DFT results

La2FeAlO6 (P4/mmm, No. 123) | DFT-PBE (remark: doubtful) | net moment 0.25 μB per atom
Ba2Sr2Sn3Si5 (Cm, No. 8) | DFT-PBE | density of states within about 0.4 eV of the Fermi level 0.209 states/eV per atom
rutile TiO2 (P42/mnm) | HSEsol | calculated smallest direct gap 3.215 eV [experiment: smallest direct gap = 3.2 eV (rutile)]
Hf4ZrCN4 (Imm2, No. 44), -2.4% biaxial (001) strain at constant perpendicular cell length | LAK | density of states within about 0.2 eV of the Fermi level 0.258 states/eV per atom
Ba2LaTaO6 (R-3, No. 148) | RPBE | volume 17.0 Å³ per atom
Rb2SnI6 (Fm-3m), -2.4% biaxial strain in the (001) plane | DFT-PBE | energy relative to the unstrained cell 1.822 meV/atom | mean in-plane stress, positive in tension -0.258 GPa
CdMnZnS3 (Imm2) | DFT-PBEsol | lattice constant a 3.869 Å | lattice constant b 3.886 Å | lattice constant c 16.82 Å | density 4.319 g/cm³ | mean distance to the nearest neighbour 2.364 Å | shortest distance from Zn to its first shell of neighbours 2.330 Å
Ba2OBr2 (Ibam) | DFT-r2SCAN (remark: without LO-TO splitting) | top optical phonon 406 cm⁻¹
YPtSb (yttrium platinum antimonide) (F-43m, No. 216), +1% biaxial strain parallel to (001) | DFT-PBEsol | energy relative to the unstrained cell 2.718 meV/atom | mean in-plane stress, positive in tension 1.856 GPa
GaS (gallium(II) sulfide), 2D sheet, +1.2% in-plane biaxial strain | DFT-PBE | electron affinity 4.25 eV
α-tungsten trioxide (P4/nmm, No. 129) | DFT-PBEsol (remark: doubtful) | hole mass (harmonic mean over directions) 1.652 m_e
BaCuF4 (Cmc21, No. 36) | DFT-PBEsol | lattice constant a 4.346 Å | lattice constant b 13.95 Å | lattice constant c 5.579 Å | density 5.437 g/cm³ | mean distance to the nearest neighbour 2.089 Å [experiment: a = 4.476, b = 13.972, c = 5.551 Å (diffraction, on the paper's own axes)]
Na2ZnSiO4 (sodium zinc orthosilicate) (C2221, No. 20) | DFT-r2SCAN (remark: doubtful) | hole mass (harmonic mean over directions) 2.983 m_e
PbSn4S5 (I4/mmm), -2% uniaxial strain along [001] | DFT-PBEsol | lattice constant a 4.089 Å | lattice constant c 28.29 Å | density 5.913 g/cm³ | mean distance to the nearest neighbour 2.802 Å | shortest distance from S to its first shell of neighbours 2.777 Å | longest distance from S to its first shell of neighbours 2.893 Å [experiment: unstrained PbSn4S5 (montesite): density = 5.66 g/cm³ (natural, massive; species status uncertain)]
ZrVS4 (P-6m2), on the lattice of ZrMoS4 | DFT (LDA) | largest spin moment on one atom 0.420 μB
InTe (indium monotelluride), 2D sheet | DFT-r2SCAN (remark: without LO-TO splitting) | top optical phonon 204 cm⁻¹
PtCu3 (C2/m), +2.25% shear strain between [100] and [010] | EAM (force field) | energy relative to the unstrained cell 0.702 meV/atom | shear stress 0.844 GPa
Ag4AsI (I4/mmm) | DFT-PBE (remark: doubtful) | lattice constant c 8.091 Å
Sr2WO5 (Pnma, No. 62) | DFT-PBE | lattice constant a 7.330 Å | lattice constant b 5.600 Å | lattice constant c 11.05 Å | density 6.428 g/cm³ | mean distance to the nearest neighbour 2.060 Å
FeScO3 (R32, No. 155) | PBEsol0 | calculated band gap 4.76 eV
CdSnW2O8 (P2, No. 3) | HSE06@PBE | calculated smallest direct gap 2.857 eV
Bi2OSI2 (P-4m2, No. 115) | r2SCAN+D4 | energy of formation -0.72 eV per atom
MgCdZn2S4 (P3m1, No. 156) | DFT-PBE | lowest optical phonon at the zone centre (negative if imaginary) 41.00 cm⁻¹
SrZnF4 (P4/mmm, No. 123) | DFT-PBEsol | calculated smallest direct gap 4.144 eV
γ-CuTi-type ZrAg | DFT-r2SCAN | volume 20.0 Å³ per atom [experiment: volume = 19.85 Å³/atom (diffraction)]
YGaAl2N4 (P-42m, No. 111), keeping the ScGaAl2N4 lattice | DFT-PBEsol | lowest optical phonon at the zone centre (negative if imaginary) 166.6 cm⁻¹
HgZnSeTe (R3m, No. 160) | MACE-MPA-0 (machine-learned potential) | energy of formation -0.34 eV per atom
Ni3Zn3Sn2 (Pmm2, No. 25), +2% axial strain in the [001] direction | MACE-MPA-0 (machine-learned potential) | volume 15.0 Å³ per atom
GaAlB2As4 (Pmm2, No. 25) | rVV10 | mean electron mass 0.15 electron masses
Si2CGe (P3m1, No. 156), -0.5% biaxial strain parallel to (0001) | DFT-PBEsol | lattice constant a 3.361 Å | lattice constant c 18.11 Å | density 3.960 g/cm³ | mean distance to the nearest neighbour 2.051 Å | shortest distance from C to its first shell of neighbours 1.894 Å | longest distance from C to its first shell of neighbours 2.015 Å
ZrMoN2 (P-3m1, No. 164) | DFT (LDA) | elastic constant C13 197.8 GPa | elastic constant C33 742.0 GPa | elastic constant C44 244.9 GPa
RuNi (R-3m, No. 166) | DFT-PBEsol | density 10.97 g/cm³ | mean distance to the nearest neighbour 2.514 Å | lattice constant a 2.607 Å | lattice constant c 24.67 Å | mean distance from the Ni site to its 12 nearest neighbours 2.560 Å